We ran AM05 on the calcium strontium fluoride CaSrF2 [R-3m] and found that its DOS near EF (about ±0.2 eV) is 0.473 states/eV per atom and its mean Fermi speed is 2.404 10⁵ m/s. When A-lanthanum(III) oxide is calculated with HSE06, the computed energy gap is 5.3 eV. As measured, La2O3 (P-3m1) has a band gap of 5.4 eV (single crystal, optical absorption edge). When Mg2Ga2O5 [R3m] is calculated with HSE06 (remark: doubtful), the hole effective mass mh* harmonically averaged over directions is 2.463 m_0. When VTi2SiC4 [P3m1] (uniaxial [11-20] strain of -1.5%) is calculated with r2SCAN+rVV10, the DOS near EF (about ±0.2 eV) is 0.314 states/eV per atom.